Relaxed structures from a DFT study of interstitial Fe in GeO2 (P3121)

They can include metastable forms and reference structures, such as a clean host or a free molecule. Learned potentials proposed many of the starting structures, and made any amorphous part.

A periodic cell (FeGe54O108, charge +2, atomic moments summing to 3.9 μB), relaxed in r2SCAN:
163
Lattice="7.4813 -4.3193 -11.3487 0 8.6387 -11.3487 7.4813 4.3193 11.3487" pbc="T T T"
O 8.024 2.56 -17.445
Ge 6.329 2.369 -16.994
O 5.728 3.951 -16.519
O 6.147 1.306 -15.598
O 3.682 5.652 -15.613
O 8.665 5.66 -15.628
Ge 9.706 4.316 -15.165
Ge 7.221 -0.004 -15.128
Ge 4.714 4.315 -15.118
O 8.676 2.983 -14.659
O 11.185 7.282 -14.672
O 6.169 7.327 -14.624
O 10.745 4.656 -13.779
O 8.225 0.36 -13.721
O 5.716 4.692 -13.71
Ge 8.871 1.93 -13.255
Ge 11.39 6.216 -13.279
Ge 6.367 6.253 -13.238
O 5.567 1.681 -12.753
O 3.036 5.957 -12.783
O 8.039 6.003 -12.763
O 10.573 6.903 -11.87
O 8.065 2.618 -11.841
O 5.516 6.958 -11.839
Ge 6.392 2.375 -11.356
Ge 3.866 6.573 -11.374
Ge 8.908 6.66 -11.376
Ge 8.786 -2.018 -11.334
O 10.72 3.942 -10.862
O 8.289 8.246 -10.891
O 13.237 8.225 -10.863
O 8.313 -0.424 -10.807
O 5.748 3.936 -10.847
O 3.178 8.15 -10.815
O 8.543 -3.127 -9.972
O 6.216 1.309 -9.956
O 11.186 1.287 -9.988
O 8.68 5.638 -9.956
O 3.675 5.585 -9.938
O 13.662 5.594 -9.941
Ge 9.712 4.298 -9.452
Ge 7.331 8.565 -9.462
Ge 12.218 8.595 -9.469
Ge 7.246 -0.014 -9.441
Ge 4.735 4.259 -9.439
Ge 2.032 8.474 -9.448
O 6.197 -1.351 -8.984
O 8.674 2.965 -8.964
O 6.174 7.336 -8.978
O 11.165 7.274 -8.983
O 3.695 2.936 -8.943
O 1.074 7.174 -8.867
O 3.363 9.108 -8.398
O 10.726 4.659 -8.054
O 13.23 8.966 -8.068
O 8.265 0.342 -8.046
O 5.731 4.682 -8.045
O 8.258 8.999 -8.048
Ge 6.357 -2.418 -7.586
Ge 11.359 6.228 -7.571
Ge 6.362 6.251 -7.573
Ge 3.884 1.884 -7.533
Ge 8.865 1.924 -7.549
Ge 1.334 6.104 -7.456
O 8.043 -2.653 -7.103
O 10.545 1.686 -7.074
O 3.045 6.007 -7.08
O 8.038 6.029 -7.1
O 13.032 6.001 -7.073
O 5.562 1.667 -7.046
O 5.57 -1.721 -6.167
O 10.459 -1.632 -6.223
O 10.54 6.936 -6.174
O 5.532 6.966 -6.188
O 3.08 2.596 -6.129
O 8.039 2.617 -6.148
O 13.048 2.616 -6.139
Ge 3.895 -1.95 -5.675
Ge 8.792 -1.923 -5.682
Ge 11.366 2.385 -5.674
Ge 3.87 6.707 -5.678
Ge 8.867 6.703 -5.688
Ge 1.4 2.378 -5.648
Ge 6.367 2.388 -5.65
O 3.191 8.283 -5.265
O 3.244 -0.384 -5.202
O 8.185 -0.35 -5.198
O 0.772 3.953 -5.171
O 5.71 3.95 -5.165
O 10.748 3.962 -5.206
O 8.224 8.267 -5.2
O 11.173 1.317 -4.276
O 8.672 5.643 -4.288
O 3.689 5.679 -4.255
O 6.18 9.945 -4.269
O 1.214 1.322 -4.244
O 6.174 1.369 -4.21
Ge 2.242 -0.032 -3.795
Ge 7.211 0.014 -3.769
Ge 12.22 -0.016 -3.8
Ge 9.741 4.333 -3.805
Ge 4.733 4.354 -3.755
Ge 7.217 8.605 -3.792
O 8.725 2.969 -3.336
O 13.667 2.967 -3.317
O 6.181 7.268 -3.304
O 11.162 7.297 -3.286
O 8.669 11.618 -3.28
O 3.633 3.083 -3.182
O 3.304 0.34 -2.418
O 13.252 0.327 -2.407
O 8.252 0.363 -2.382
O 10.735 4.671 -2.385
O 8.214 8.967 -2.38
O 5.756 4.666 -2.35
Ge 8.997 1.9 -1.969
Ge 3.883 1.91 -1.917
Ge 13.865 1.903 -1.931
Ge 6.394 6.246 -1.88
Ge 11.373 6.235 -1.889
Ge 8.835 10.535 -1.897
O 0.6 1.694 -1.465
O 10.647 1.659 -1.431
O 3.062 5.988 -1.411
O 8.062 5.99 -1.393
O 5.576 10.288 -1.42
O 5.502 1.656 -1.236
O 8.199 2.635 -0.549
O 13.108 2.579 -0.484
O 5.56 6.936 -0.484
O 10.563 6.926 -0.478
O 8.056 11.223 -0.464
O 3.08 2.286 -0.328
Ge 6.552 2.49 -0.066
Ge 11.426 2.363 0
Ge 3.877 6.71 -0.025
Ge 8.892 6.679 0.008
Ge 6.368 10.969 0.003
O 10.781 3.926 0.484
O 5.888 4.001 0.506
O 8.251 8.242 0.505
Fe 4.313 1.185 1.061
O 6.272 1.282 1.286
O 11.195 1.302 1.389
O 8.702 5.608 1.399
Ge 9.761 4.289 1.881
Ge 4.84 4.39 1.882
Ge 7.213 8.576 1.891
O 3.923 2.893 2.275
O 8.696 2.957 2.351
O 6.18 7.235 2.378
O 10.743 4.636 3.308
O 5.761 4.667 3.341
O 8.204 8.881 3.333
Ge 8.898 1.934 3.778
Ge 3.865 1.954 3.829
Ge 6.403 6.245 3.825
O 5.515 1.639 4.303
O 10.563 1.676 4.265
O 8.073 5.987 4.3
O 8.042 2.609 5.165
Ge 6.383 2.36 5.683
O 5.729 3.927 6.133

A periodic cell (FeGe54O108, atomic moments summing to 2 μB), relaxed in r2SCAN:
163
Lattice="7.4813 -4.3193 -11.3487 0 8.6387 -11.3487 7.4813 4.3193 11.3487" pbc="T T T"
O 8.031 2.583 -17.491
Ge 6.354 2.367 -16.999
O 5.744 3.946 -16.514
O 6.174 1.312 -15.594
O 3.679 5.643 -15.604
O 8.565 5.594 -15.536
Ge 7.229 -0.015 -15.119
Ge 4.731 4.32 -15.115
Ge 9.682 4.302 -15.092
O 8.674 2.945 -14.61
O 6.148 7.325 -14.596
O 11.18 7.286 -14.592
O 8.24 0.33 -13.712
O 5.72 4.695 -13.7
O 10.726 4.653 -13.713
Ge 8.897 1.887 -13.215
Ge 11.401 6.201 -13.221
Ge 6.38 6.252 -13.213
O 5.578 1.682 -12.751
O 8.051 5.973 -12.736
O 3.082 6.121 -12.69
O 8.077 2.577 -11.81
O 10.583 6.865 -11.805
O 5.591 6.975 -11.801
Ge 6.396 2.358 -11.34
Ge 8.906 6.631 -11.337
Ge 3.93 6.745 -11.275
O 8.315 8.215 -10.862
O 8.293 -0.448 -10.814
O 5.771 3.926 -10.838
O 10.739 3.872 -10.823
O 13.227 8.215 -10.835
O 3.388 8.325 -10.64
O 8.599 -3.138 -9.953
O 6.206 1.277 -9.957
O 3.723 5.64 -9.919
O 8.686 5.582 -9.936
O 13.662 5.581 -9.919
Ge 7.267 8.601 -9.507
Ge 7.243 -0.046 -9.443
Ge 4.756 4.294 -9.442
Ge 9.723 4.25 -9.435
Ge 12.208 8.595 -9.446
Ge 2.17 8.548 -9.34
O 6.189 -1.376 -8.973
O 3.697 2.978 -8.957
O 1.167 7.163 -8.966
O 6.175 7.319 -8.984
O 11.161 7.27 -8.955
O 8.669 2.93 -8.947
O 8.215 9 -8.075
O 8.194 0.329 -8.008
O 10.721 4.642 -8.03
O 5.758 4.686 -8.041
O 13.211 8.971 -8.039
O 3.093 8.892 -7.874
Ge 6.347 -2.413 -7.554
Ge 3.86 1.91 -7.558
Ge 11.353 6.212 -7.553
Ge 6.361 6.27 -7.566
Ge 8.842 1.892 -7.529
Ge 1.354 6.147 -7.52
O 5.535 1.699 -7.062
O 8.031 6.038 -7.068
O 13.028 5.991 -7.058
O 8.014 -2.642 -7.026
O 10.511 1.66 -7.046
O 3.035 5.959 -7.038
O 5.417 10.269 -7.037
O 5.523 -1.713 -6.158
O 13.032 2.547 -6.2
O 3.017 2.589 -6.165
O 10.543 6.924 -6.155
O 5.518 6.973 -6.182
O 8.019 2.62 -6.143
O 10.459 -1.763 -5.935
Ge 3.85 -1.948 -5.668
Ge 1.334 2.36 -5.695
Ge 6.342 2.401 -5.661
Ge 11.368 2.35 -5.67
Ge 3.85 6.732 -5.673
Ge 8.869 6.703 -5.662
Ge 8.751 -1.961 -5.569
O 3.219 -0.376 -5.192
O 8.139 -0.37 -5.16
O 0.734 3.938 -5.19
O 10.777 3.936 -5.179
O 5.69 3.963 -5.179
O 3.203 8.29 -5.164
O 8.262 8.279 -5.171
O 1.186 1.334 -4.258
O 11.176 1.306 -4.254
O 8.692 5.622 -4.278
O 6.194 9.957 -4.258
O 6.124 1.353 -4.25
O 3.693 5.71 -4.242
Ge 2.237 0.01 -3.778
Ge 12.213 -0.03 -3.77
Ge 9.751 4.304 -3.789
Ge 4.726 4.376 -3.76
Ge 7.26 8.647 -3.763
Ge 7.17 0.031 -3.742
O 8.727 2.954 -3.317
O 13.675 2.963 -3.292
O 6.242 7.297 -3.292
O 11.181 7.298 -3.287
O 8.689 11.646 -3.253
O 3.609 3.115 -3.219
O 8.253 0.344 -2.388
O 13.261 0.327 -2.391
O 3.301 0.392 -2.412
O 5.78 4.702 -2.382
O 10.747 4.674 -2.376
O 8.285 9.02 -2.368
Ge 8.944 1.894 -1.919
Ge 13.88 1.896 -1.903
Ge 3.938 1.957 -1.942
Ge 11.384 6.24 -1.887
Ge 6.417 6.265 -1.864
Ge 8.885 10.59 -1.852
O 5.64 1.838 -1.513
O 10.619 1.648 -1.429
O 0.606 1.671 -1.421
O 3.087 5.958 -1.385
O 8.107 6.059 -1.414
O 5.596 10.288 -1.39
O 8.164 2.59 -0.513
O 13.086 2.571 -0.476
O 5.555 7.029 -0.533
O 10.589 6.953 -0.481
O 3.111 2.405 -0.393
O 8.059 11.256 -0.442
Ge 6.45 2.646 -0.099
Ge 1.37 2.284 0.039
Ge 11.401 2.346 -0.004
Ge 3.927 6.642 0.023
Ge 8.916 6.71 0.014
Ge 6.388 10.967 0.038
O 6.285 4.349 0.422
O 10.78 3.918 0.485
O 8.269 8.267 0.52
O 6.311 1.319 1.221
Fe 4.451 1.974 1.21
O 11.185 1.296 1.4
O 3.804 5.514 1.361
O 8.772 5.671 1.428
Ge 4.926 4.157 1.691
Ge 9.759 4.291 1.878
Ge 7.217 8.556 1.911
O 8.69 2.981 2.363
O 6.189 7.203 2.35
O 3.392 2.89 2.574
O 5.699 4.559 3.265
O 10.76 4.646 3.291
O 8.198 8.903 3.346
Ge 6.334 6.119 3.745
Ge 8.847 1.926 3.768
Ge 3.692 1.859 3.972
O 10.51 1.675 4.284
O 8.013 5.934 4.273
O 7.982 2.596 5.15
Ge 6.316 2.346 5.656
O 5.707 3.919 6.154

A periodic cell (FeGe54O108, charge -2), relaxed in r2SCAN with forces of up to 0.11 eV/Å left:
163
Lattice="7.4813 -4.3193 -11.3487 0 8.6387 -11.3487 7.4813 4.3193 11.3487" pbc="T T T"
O 8.065 2.562 -17.469
Ge 6.379 2.361 -17.003
O 5.794 3.947 -16.51
O 8.723 5.632 -15.655
O 3.677 5.664 -15.688
O 6.171 1.272 -15.63
Ge 4.727 4.357 -15.164
Ge 7.24 -0.049 -15.141
Ge 9.742 4.294 -15.14
O 6.259 7.274 -14.694
O 8.68 2.987 -14.638
O 11.204 7.324 -14.648
O 8.256 0.363 -13.76
O 5.657 4.74 -13.712
O 10.723 4.7 -13.732
Ge 8.887 1.916 -13.245
Ge 6.33 6.297 -13.236
Ge 11.351 6.268 -13.243
O 5.55 1.739 -12.78
O 7.981 5.991 -12.713
O 3.022 6.117 -12.684
O 8.054 2.629 -11.861
O 10.5 6.956 -11.856
O 5.506 7.076 -11.871
Ge 6.381 2.408 -11.37
Ge 8.828 6.735 -11.352
Ge 13.827 6.687 -11.318
Ge 3.855 6.829 -11.304
O 8.228 -0.477 -10.909
O 5.779 3.993 -10.884
O 10.715 3.965 -10.869
O 13.149 8.245 -10.882
O 8.182 8.31 -10.936
O 3.201 8.361 -10.672
O 6.215 1.339 -9.984
O 8.289 -3.141 -9.892
O 11.329 1.357 -9.925
O 13.654 5.63 -9.911
O 3.722 5.715 -9.945
O 8.669 5.682 -9.944
Ge 7.061 8.809 -9.658
Ge 7.254 -0.024 -9.537
Ge 9.715 4.345 -9.47
Ge 4.779 4.385 -9.481
Ge 12.169 8.68 -9.484
Ge 2.017 8.683 -9.33
O 8.671 3.017 -8.984
O 3.729 3.068 -8.995
O 11.137 7.348 -8.969
O 6.094 7.448 -9.04
O 6.134 -1.255 -8.949
O 1.19 7.183 -8.92
O 8.065 9.134 -8.231
O 8.253 0.371 -8.116
O 10.723 4.722 -8.066
O 5.808 4.795 -8.11
O 13.193 9.029 -8.087
O 3.085 9.005 -7.946
Ge 6.383 -2.37 -7.616
Ge 8.852 1.939 -7.594
Ge 3.891 1.964 -7.624
Ge 11.364 6.286 -7.577
Ge 6.381 6.396 -7.645
Ge 1.409 6.157 -7.505
O 8.057 6.16 -7.15
O 10.485 10.209 -7.157
O 8.038 -2.638 -7.081
O 10.515 1.734 -7.083
O 5.569 1.799 -7.14
O 13.035 6.048 -7.083
O 5.53 10.253 -7.054
O 3.079 5.919 -7.006
O 5.52 -1.73 -6.208
O 10.552 -1.654 -6.201
O 3.018 2.61 -6.234
O 13.033 2.617 -6.2
O 8.038 2.66 -6.197
O 5.56 6.96 -6.185
O 10.552 6.974 -6.168
Ge 3.831 -1.976 -5.795
Ge 8.888 -1.934 -5.699
Ge 1.356 2.333 -5.719
Ge 6.37 2.409 -5.691
Ge 11.366 2.394 -5.69
Ge 8.869 6.752 -5.699
Ge 3.928 6.614 -5.614
O 3.064 -0.443 -5.441
O 8.26 -0.37 -5.228
O 0.736 3.909 -5.219
O 10.763 3.974 -5.186
O 3.291 8.194 -5.154
O 8.258 8.324 -5.197
O 5.721 3.924 -5.094
O 6.154 1.226 -4.412
O 1.27 1.329 -4.273
O 11.185 1.335 -4.289
O 8.671 5.658 -4.33
O 6.205 10.025 -4.266
O 3.749 5.585 -4.195
Ge 2.351 -0.009 -3.871
Ge 7.257 0.006 -3.816
Ge 12.245 0.03 -3.773
Ge 9.713 4.33 -3.811
Ge 7.252 8.698 -3.792
Ge 4.734 4.209 -3.636
O 11.178 7.326 -3.353
O 13.709 2.94 -3.264
O 8.681 2.99 -3.344
O 6.219 7.357 -3.322
O 3.698 2.92 -3.1
O 3.68 0.168 -2.762
O 8.349 0.338 -2.475
O 13.263 0.359 -2.374
O 10.703 4.736 -2.403
O 8.26 9.072 -2.391
O 5.826 4.736 -2.336
Ge 8.855 1.936 -1.917
Ge 6.396 6.33 -1.894
Ge 11.361 6.296 -1.929
Ge 8.848 10.657 -1.887
Ge 4.138 1.666 -1.809
Ge 13.962 1.902 -1.838
O 5.977 1.957 -1.786
O 10.57 1.72 -1.497
O 0.653 1.663 -1.358
O 3.073 6.026 -1.39
O 8.079 6.114 -1.413
O 5.528 10.309 -1.373
O 10.562 7.062 -0.555
O 8.175 2.648 -0.477
O 13.055 2.604 -0.49
O 5.544 7.059 -0.537
O 8.005 11.298 -0.475
Ge 6.379 2.79 -0.217
Ge 11.358 2.404 -0.08
O 4.547 3.394 0.004
Ge 3.902 6.714 0.018
Ge 8.907 6.799 -0.013
Ge 1.588 2.251 0.103
Fe 3.745 1.746 0.39
O 10.76 3.99 0.41
O 8.223 8.342 0.486
O 6.598 4.236 0.883
O 5.988 1.392 1.009
O 11.141 1.364 1.341
O 8.867 5.825 1.447
Ge 4.935 4.25 1.638
Ge 9.768 4.365 1.819
Ge 7.217 8.607 1.919
O 3.852 2.808 2.255
O 8.716 3.074 2.356
O 6.205 7.245 2.367
O 10.833 4.7 3.193
O 5.536 4.627 3.334
O 8.231 8.925 3.333
Ge 8.834 1.96 3.704
Ge 3.875 1.909 3.766
Ge 6.308 6.136 3.751
O 7.987 5.909 4.271
O 8.027 2.612 5.134
Ge 6.359 2.403 5.642
O 5.745 3.969 6.15
O 8.704 3.071 8.063

A periodic cell (FeGe54O108, charge -1, atomic moments summing to 2.9 μB), relaxed in r2SCAN:
163
Lattice="7.4813 -4.3193 -11.3487 0 8.6387 -11.3487 7.4813 4.3193 11.3487" pbc="T T T"
O 8.032 2.571 -17.484
Ge 6.348 2.368 -17.005
O 5.757 3.953 -16.516
O 6.158 1.292 -15.621
O 8.697 5.641 -15.641
O 3.677 5.674 -15.637
Ge 7.219 -0.035 -15.139
Ge 4.722 4.35 -15.141
Ge 9.721 4.298 -15.146
O 6.232 7.295 -14.675
O 11.179 7.297 -14.659
O 8.672 2.979 -14.646
O 8.231 0.358 -13.748
O 5.683 4.729 -13.707
O 10.728 4.676 -13.747
Ge 11.357 6.244 -13.254
Ge 8.875 1.912 -13.249
Ge 6.347 6.291 -13.236
O 5.554 1.722 -12.774
O 8.002 6.001 -12.728
O 3.024 6.099 -12.694
O 8.053 2.619 -11.855
O 10.525 6.927 -11.854
O 5.512 7.06 -11.867
Ge 6.38 2.393 -11.364
Ge 8.853 6.712 -11.352
Ge 13.82 6.663 -11.317
Ge 3.87 6.769 -11.308
O 8.213 -0.5 -10.887
O 10.718 3.938 -10.865
O 5.765 3.973 -10.874
O 13.167 8.227 -10.863
O 8.228 8.289 -10.91
O 3.221 8.335 -10.688
O 6.204 1.325 -9.975
O 11.318 1.302 -9.964
O 8.665 5.651 -9.953
O 8.302 -3.197 -9.919
O 13.633 5.592 -9.92
O 3.721 5.689 -9.931
Ge 7.128 8.755 -9.608
Ge 7.236 -0.033 -9.513
Ge 4.768 4.345 -9.466
Ge 9.708 4.316 -9.47
Ge 12.169 8.655 -9.477
Ge 1.989 8.607 -9.328
O 3.71 3.033 -8.979
O 8.664 2.989 -8.988
O 11.126 7.326 -8.975
O 6.126 7.407 -9.031
O 6.13 -1.285 -8.945
O 1.184 7.114 -8.929
O 8.105 9.095 -8.171
O 8.244 0.355 -8.102
O 10.712 4.701 -8.067
O 5.784 4.759 -8.087
O 13.176 9.012 -8.068
O 3.109 9.021 -8.017
Ge 6.353 -2.384 -7.593
Ge 3.875 1.943 -7.595
Ge 8.841 1.926 -7.585
Ge 11.343 6.267 -7.578
Ge 6.372 6.355 -7.629
Ge 1.367 6.104 -7.487
O 8.02 -2.651 -7.08
O 10.51 1.73 -7.087
O 5.555 1.76 -7.119
O 13.015 6.033 -7.081
O 8.041 6.108 -7.121
O 3.046 5.9 -7.011
O 5.525 -1.722 -6.178
O 10.518 -1.653 -6.202
O 3.017 2.609 -6.205
O 8.027 2.647 -6.189
O 13.022 2.61 -6.185
O 5.532 6.965 -6.199
O 10.534 6.965 -6.171
Ge 3.842 -1.953 -5.731
Ge 8.852 -1.935 -5.693
Ge 1.346 2.349 -5.705
Ge 6.359 2.401 -5.687
Ge 11.35 2.393 -5.688
Ge 8.858 6.737 -5.688
Ge 3.893 6.643 -5.644
O 3.139 -0.399 -5.322
O 8.232 -0.365 -5.226
O 0.733 3.929 -5.208
O 10.747 3.974 -5.191
O 3.238 8.218 -5.197
O 8.243 8.313 -5.2
O 5.698 3.928 -5.122
O 6.146 1.259 -4.366
O 11.152 1.326 -4.293
O 8.668 5.66 -4.303
O 6.188 10.011 -4.275
O 1.259 1.359 -4.245
O 3.728 5.629 -4.21
Ge 2.323 0.025 -3.808
Ge 7.246 0.013 -3.804
Ge 12.206 0.01 -3.788
Ge 9.716 4.33 -3.804
Ge 7.243 8.691 -3.794
Ge 4.74 4.281 -3.671
O 13.675 2.949 -3.289
O 8.693 2.978 -3.339
O 11.169 7.326 -3.325
O 6.215 7.353 -3.308
O 8.7 11.715 -3.26
O 3.685 3.008 -3.087
O 3.564 0.264 -2.588
O 8.341 0.333 -2.462
O 13.222 0.344 -2.39
O 5.838 4.731 -2.357
O 10.711 4.717 -2.395
O 8.255 9.065 -2.394
Ge 8.903 1.918 -1.928
Ge 13.907 1.893 -1.879
Ge 6.413 6.321 -1.891
Ge 11.363 6.279 -1.914
Ge 8.841 10.641 -1.876
Ge 4.146 1.799 -1.835
O 5.953 1.868 -1.718
O 10.602 1.7 -1.482
O 0.6 1.631 -1.4
O 3.063 6.003 -1.4
O 8.088 6.089 -1.398
O 5.54 10.301 -1.39
O 8.199 2.628 -0.493
O 13.064 2.596 -0.489
O 5.551 7.018 -0.523
O 10.571 7.031 -0.527
O 8.007 11.276 -0.457
Ge 6.434 2.721 -0.164
Ge 11.374 2.395 -0.055
O 4.599 3.329 -0.034
Ge 3.897 6.694 0.002
Ge 8.914 6.769 0.007
Ge 1.488 2.224 0.062
O 10.771 3.978 0.44
Fe 3.789 1.676 0.477
O 8.227 8.313 0.504
O 6.607 4.176 0.919
O 6.054 1.347 1.066
O 11.146 1.347 1.356
O 8.85 5.782 1.456
Ge 4.952 4.248 1.652
Ge 9.765 4.337 1.848
Ge 7.191 8.569 1.915
O 3.852 2.836 2.259
O 8.718 3.032 2.364
O 6.185 7.201 2.36
O 10.797 4.677 3.246
O 5.532 4.619 3.347
O 8.18 8.882 3.352
Ge 8.846 1.949 3.737
Ge 3.858 1.927 3.779
Ge 6.302 6.128 3.774
O 10.501 1.615 4.243
O 5.516 1.631 4.284
O 7.984 5.91 4.292
O 8.023 2.616 5.152
Ge 6.352 2.4 5.644
O 5.721 3.963 6.143

A periodic cell (FeGe54O108, charge +1, atomic moments summing to 3 μB), relaxed in r2SCAN:
163
Lattice="7.4813 -4.3193 -11.3487 0 8.6387 -11.3487 7.4813 4.3193 11.3487" pbc="T T T"
O 8.034 2.663 -17.517
Ge 6.355 2.414 -17.046
O 5.727 3.976 -16.542
O 6.123 1.331 -15.667
O 3.685 5.677 -15.622
O 8.691 5.666 -15.594
Ge 7.119 -0.041 -15.201
Ge 4.723 4.34 -15.136
Ge 9.725 4.325 -15.115
O 8.657 2.998 -14.666
O 11.195 7.325 -14.667
O 6.184 7.311 -14.65
O 8.088 0.327 -13.77
O 5.742 4.688 -13.735
O 10.755 4.702 -13.711
Ge 8.728 1.887 -13.303
Ge 11.348 6.302 -13.258
Ge 6.375 6.255 -13.248
O 5.534 1.712 -12.756
O 3.095 6.028 -12.753
O 8.053 6.013 -12.761
O 8.017 2.616 -11.86
O 5.578 6.957 -11.835
O 10.541 6.95 -11.831
Ge 8.856 -1.901 -11.357
Ge 11.139 2.052 -11.354
Ge 8.857 6.714 -11.358
Ge 13.969 6.984 -11.357
Ge 6.34 2.401 -11.343
Ge 3.904 6.734 -11.344
O 8.224 -0.333 -10.864
O 5.728 3.976 -10.859
O 3.274 8.305 -10.857
O 10.769 3.732 -10.811
O 8.246 8.274 -10.842
O 13.25 8.477 -10.829
O 13.718 5.743 -10.054
O 8.716 5.603 -9.991
O 8.701 -2.957 -9.949
O 11.021 1.089 -9.91
O 6.162 1.345 -9.939
O 3.685 5.68 -9.944
Ge 7.204 0.008 -9.462
Ge 4.718 4.341 -9.454
Ge 2.251 8.66 -9.463
Ge 9.718 4.279 -9.448
Ge 7.231 8.644 -9.443
Ge 12.177 8.731 -9.423
O 6.177 -1.336 -8.976
O 3.67 3.011 -8.976
O 8.679 2.952 -8.977
O 1.17 7.339 -8.999
O 6.193 7.307 -8.965
O 11.197 7.327 -9.012
O 5.734 4.689 -8.052
O 10.777 4.696 -8.106
O 8.203 0.35 -8.043
O 3.224 8.927 -8.008
O 8.246 9.015 -8.047
O 13.192 9.038 -8.018
Ge 8.849 1.908 -7.553
Ge 3.866 1.952 -7.574
Ge 1.385 6.311 -7.573
Ge 6.368 6.253 -7.558
Ge 11.353 6.285 -7.588
Ge 6.378 -2.358 -7.547
O 8.048 -2.621 -7.062
O 5.538 1.705 -7.084
O 10.532 1.709 -7.084
O 3.052 6.042 -7.085
O 8.047 6.024 -7.079
O 13.033 6.054 -7.12
O 5.568 10.281 -7.013
O 5.558 -1.656 -6.152
O 8.034 2.633 -6.167
O 13.015 2.643 -6.165
O 3.037 2.653 -6.178
O 5.555 6.949 -6.151
O 10.526 6.963 -6.185
O 10.55 -1.711 -6.144
Ge 3.881 -1.903 -5.675
Ge 8.871 -1.928 -5.66
Ge 1.364 2.397 -5.7
Ge 6.36 2.39 -5.68
Ge 11.341 2.404 -5.676
Ge 3.875 6.722 -5.678
Ge 8.857 6.72 -5.672
O 8.246 -0.354 -5.182
O 3.256 -0.329 -5.2
O 0.695 3.955 -5.225
O 5.731 3.963 -5.199
O 10.704 3.973 -5.197
O 3.262 8.291 -5.165
O 8.222 8.282 -5.157
O 1.175 1.347 -4.292
O 6.177 1.336 -4.276
O 11.152 1.34 -4.277
O 3.675 5.66 -4.28
O 8.662 5.672 -4.263
O 6.197 10.007 -4.207
Ge 2.235 0.03 -3.807
Ge 7.22 0.007 -3.789
Ge 12.227 0.039 -3.791
Ge 4.695 4.306 -3.815
Ge 9.699 4.329 -3.788
Ge 7.228 8.655 -3.749
O 13.585 2.936 -3.336
O 3.67 2.968 -3.325
O 8.658 2.998 -3.301
O 11.152 7.332 -3.304
O 8.692 11.633 -3.341
O 6.137 7.369 -3.222
O 3.215 0.374 -2.377
O 8.232 0.367 -2.383
O 5.695 4.669 -2.393
O 10.706 4.699 -2.385
O 13.198 0.363 -2.345
O 8.213 9.047 -2.331
Ge 3.862 1.94 -1.899
Ge 8.858 1.939 -1.903
Ge 13.82 1.954 -1.881
Ge 6.327 6.222 -1.901
Ge 11.346 6.268 -1.909
Ge 8.923 10.608 -1.928
O 2.911 5.833 -1.479
O 0.532 1.717 -1.395
O 5.534 1.696 -1.405
O 10.532 1.712 -1.407
O 7.978 6.033 -1.361
O 5.526 10.366 -1.241
O 8.136 11.423 -0.551
O 8.039 2.629 -0.498
O 3.039 2.678 -0.52
O 12.999 2.68 -0.496
O 5.335 6.821 -0.512
O 10.522 6.964 -0.508
Ge 6.371 2.374 -0.008
Ge 11.325 2.437 -0.005
Ge 8.864 6.724 0.006
Fe 5.198 8.759 0.079
O 5.734 3.94 0.505
O 10.684 4 0.48
O 8.237 8.309 0.473
O 6.189 1.328 1.404
O 11.114 1.391 1.411
O 8.648 5.684 1.413
Ge 4.73 4.194 1.936
Ge 9.687 4.344 1.899
Ge 7.25 8.673 1.896
O 3.739 2.829 2.397
O 8.645 3.015 2.392
O 6.155 7.365 2.382
O 5.708 4.69 3.311
O 10.709 4.705 3.292
O 8.229 9.058 3.295
Ge 3.89 1.838 3.849
Ge 8.864 1.952 3.787
Ge 6.344 6.267 3.775
O 8.023 6.028 4.243
O 10.542 1.72 4.27
O 8.053 2.633 5.2
Ge 6.388 2.392 5.711
O 5.761 3.974 6.169
